Calculated properties

PdNb2Se6, sheet, on the lattice of PdNb2S6
functional: DFT-r2SCAN
E_vac − E_F: 5.23 eV

fluorite-type Al₂Cu
functional: PET-OMat-S (machine-learned potential)
formation energy from the elements: -0.19 eV/atom
experiment: Al2Cu (θ, I4/mcm): formation enthalpy = -0.139 eV/atom

alpha-quartz silica in #152, biaxially strained by +1.5% in the (0001) plane
functional: PET-OMAD-S (machine-learned potential)
mean atomic volume: 13.2 Å^3/atom
experiment: unstrained SiO2 (P3221): volume = 13.03 Å³/atom (diffraction)

InB₃As₄ in #215
functional: DFT-r2SCAN
mean atomic volume: 17.1 Å^3/atom

delta-hafnium nitride
functional: AM05
remark: without LO-TO splitting
maximum zone-center phonon frequency (no LO-TO splitting): 500 cm-1

AuBr, sheet
functional: PBE0@PBE
ionization potential (IP): 6.39 eV

CdHgMn2S4 in P3m1, on the lattice of CdHgZn2S4
functional: DFT-PBEsol
largest local magnetic moment (spin contribution): 4.050 Bohr magnetons

TiMoS₃Se in #156
functional: PBE+D3(BJ)
remark: doubtful
DOS within ~0.2 eV of E_F: 0.266 states/eV per atom